DFT results

Task: estimate the rSCAN result for TiNiGe (#129).
Answer: volume per atom 13.9 Å³ per atom

Task: estimate the r²SCAN result for NaCuHgSiSSe3 (P1).
Answer: volume per atom 24.1 Å³ per atom

Q: What does LDA+U give for K₂TiTeO₆ (#225)?
A: The volume per atom is 11.6 Å³ per atom.

Q: What does r²SCAN give for NaAgZnSiTe₄ (#82)?
A: The volume per atom is 31.4 Å³ per atom.

Q: What does PET-OMat-S (machine-learned potential) give for Cu3AsSeS3 (R3m)?
A: The volume per atom is 19.5 Å³ per atom.

Q: What does LDA give for ZrHfAlC (#164)?
A: The volume per atom is 16.3 Å³ per atom.

Task: estimate the MACE-MPA-0 (machine-learned potential) result for BaSr₂MgTe₄ (#10).
Answer: volume per atom 36.8 Å³ per atom

Task: estimate the r²SCAN result for Ga₂AsPS₆Se₂ (#1).
Answer: volume per atom 24.6 Å³ per atom

Q: What does PBEsol give for ordered Mg₀.₅Hg₀.₅S (#122)?
A: The volume per atom is 23.8 Å³ per atom.

Task: estimate the PET-OMat-S (machine-learned potential) result for CaPdRuSiGe (#20).
Answer: volume per atom 17.9 Å³ per atom

Q: What does LDA give for MgAlIn₂ (#119) (-1.5% equibiaxial strain in (001))?
A: The volume per atom is 20.7 Å³ per atom.

Q: What does PBEsol give for TiAg (#51) (+2.4% equibiaxial strain in (010))?
A: The volume per atom is 16.7 Å³ per atom.
Measurements on unstrained TiAg (P4/mmm) find a volume of 17.17 Å³/atom (diffraction).

Task: estimate the N12 result for RbHgGaF₆ (#149).
Answer: volume per atom 18.3 Å³ per atom

Q: What does r²SCAN give for SrCu2SiSe2Te2 (C2)?
A: The volume per atom is 26.1 Å³ per atom.

Task: estimate the HSE06 result for Ta₃Al₅ (#42).
Answer: volume per atom 16.7 Å³ per atom

Q: What does PBEsol give for RbKS (#216)?
A: The volume per atom is 35.2 Å³ per atom.

Q: What does PBEsol give for MgLiCuSnS₄ (#82)?
A: The volume per atom is 20.9 Å³ per atom.

Q: What does r²SCAN give for Zr₂N₂O (#139) (-0.8% equibiaxial strain in (001))?
A: The volume per atom is 17.7 Å³ per atom.

Q: What does PET-OMat-S (machine-learned potential) give for Ni₂AuIn (#123)?
A: The volume per atom is 14.8 Å³ per atom.

Q: What does MS-B86bl give for chalcopyrite ZnSnN2 (I-42d) (at 7.5 GPa)?
A: The volume per atom is 13.1 Å³ per atom.

Q: What does PBEsol+D3(BJ) give for La₃O₂S (#164)?
A: The volume per atom is 18.4 Å³ per atom.

Task: estimate the HISS+SOC result for VRu2Hg (Fm-3m) (at 10 GPa).
Answer: volume per atom 14.0 Å³ per atom

Q: What does HSE06 give for Mg₂Co₃Ga (#166) (remark: doubtful)?
A: The volume per atom is 15.1 Å³ per atom.

Q: What does PBEsol give for Pb₃Sn₃SeS₅ (#8) (+1.5% equibiaxial strain in (100))?
A: The volume per atom is 26.2 Å³ per atom.